First-principles data

crystal  space group  system  method  remark  result  experiment
GaZn₃Co  R3̄m  -  r2SCAN  -  net magnetization 0.0 μB per atom  -
ZrCo₂Ge  Fm3̄m  -  r2SCAN  -  crystallographic density D_x 8.51 g/cc; E_compound − E_competing phases 87 meV/atom; cohesive energy (E_coh) 5.18 eV atom⁻¹; density of states at the Fermi level 0.18 per eV per atom  -
TaPa₂LiO₈  P4̄2m  -  DD-r2SCANH with spin-orbit coupling  -  computed bandgap 4.7 eV  -
Sr2MgTaO5F  Cm  (010) surface  r2SCAN  -  E_surf 1.3 J m-2  -
Tc₂Mo₂NbTaTi  R3m  -  r2SCAN  -  crystallographic density D_x 10.60 g/cc; E_compound − E_competing phases 31 meV/atom; cohesive energy (E_coh) 6.49 eV atom⁻¹; density of states at the Fermi level 0.36 per eV per atom  -
KLa3Pd2Te3  P-3m1  -  r2SCAN+rVV10  -  net magnetization 0.0 μB per atom  -
ordered Na₁.₅Li₁.₅Sb  P3̄m1  -  r2SCAN+rVV10  -  mean atomic volume 24 A^3/atom  -
LuTi2N2  Immm  dilute Cu solute  r2SCAN  -  Cu solution energy E_sol 2.92 eV; enthalpy of solution of Cu at saturation 3.08 eV; misfit volume of Cu -0.5 Å3; excess of the dissolution enthalpy at saturation over its element-referenced value 0.15 eV  -
Al₄Cu₉Sr  I4/mcm  -  r2SCAN  -  bulk elastic modulus 112 GPa  -
Ti3Au4N2  P-3m1  -  PBEsol  -  crystallographic density D_x 12.97 g/cc; E_compound − E_competing phases 52 meV/atom; density of states at the Fermi level 0.55 per eV per atom  -
Zn₃BiBa₅KGe₅O₂₁  P2₁  -  r2SCAN+U  -  enthalpy of formation -2.3 eV atom⁻¹  -
AgPbRu2O7  Imma  -  r2SCAN  -  maximum local magnetic moment 1.05 μB; magnetization 0.00 T; unsigned degree of spin polarisation at E_F 0.00 %; ferromagnetic stabilization energy relative to the lowest competing magnetic order -10 meV per magnetic atom  -
Be₂Zr₂Sb  R3̄m  -  r2SCAN  -  crystallographic density D_x 5.97 g/cc; E_compound − E_competing phases 179 meV/atom; cohesive energy (E_coh) 4.71 eV atom⁻¹; density of states at the Fermi level 0.68 per eV per atom  -
ZnSr₂O₃  Imm2  -  r2SCAN  -  crystallographic density D_x 5.34 g/cc; cohesive energy (E_coh) 4.71 eV atom⁻¹  -
(111)-oriented Rh₂CdS₄ surface  Fd3̄m  -  r2SCAN  -  E_surf 1.1 J m-2  -
SnBe₈Mg₃Te₁₂  P1  -  r2SCAN  -  optical dielectric constant calculated with r2SCAN 7.44  -
Ga₄PdRbGe₂  P4/mmm  -  r2SCAN+rVV10  -  enthalpy of formation -0.2 eV atom⁻¹  -
Heusler SnZrRu₂  -  -  r2SCAN  -  net magnetization 0.0 μB per atom  -
Rb8PtTe3  Pm-3m  -  HSE06+D3  -  computed bandgap 3.0 eV  -
LiH₂PO₄  C2  -  r2SCAN+D4  -  mean atomic volume 10 A^3/atom  LiH2PO4 (Pna21): volume 10.29 Å³/atom (diffraction)
BaCa4Te5  R-3m  neutral Te vacancy  r2SCAN+rVV10  -  vacancy-induced change in total magnetic moment 0.93 μB  -
Nb₃TlO₈  C2/m  -  HSE06  -  computed bandgap 3.3 eV  -
ZnCu₂SiS₄  P2₁/m  -  HSE06  -  computed bandgap 2.5 eV  ZnCu2SiS4 (α): band gap 3.0 eV (approximate value)
SbAsTe₂S  P2₁/c  -  HSE06+D3  -  computed lowest direct bandgap 0.92 eV; computed band gap including spin-orbit coupling 0.60 eV; crystallographic density D_x 5.84 g/cc; E_compound − E_competing phases 74 meV/atom  -
(101̄3)-oriented Zr₃Si₂C₂ surface  P3̄m1  -  PBEsol  -  E_surf 1.8 J m-2  -
L12 Pt3Pb  Pm-3m  (221) surface  r2SCAN  -  E_surf 1.1 J m-2  -
Na3Ca2SbO6  Fddd  (103) surface  r2SCAN  on (103), nearest to O  H₂ dissociation barrier starting from the gas-phase molecule at the r2SCAN level 0.05 eV; H₂ dissociation barrier relative to the adsorbed molecule at the r2SCAN level 0.13 eV; DFT-r2SCAN transition-state energy for bond cleavage in H₂ 0.05 eV  -
α-AlLiO₂  -  -  r2SCAN+rVV10  -  mean atomic volume 8 A^3/atom  AlLiO2 (P41212): volume 10.52 Å³/atom (diffraction)
In₂CaTe₂  R3̄m  -  r2SCAN+rVV10  -  mean atomic volume 32 A^3/atom  -
CdI2-type PtO₂  -  -  r2SCAN  -  mean atomic volume 12 A^3/atom  -
Ta₂B  I4/m  -  r2SCAN  -  net magnetization 0.0 μB per atom  -
Ni₂Sr₃O₆  R3̄c  -  HSE06  -  computed bandgap 2.9 eV  -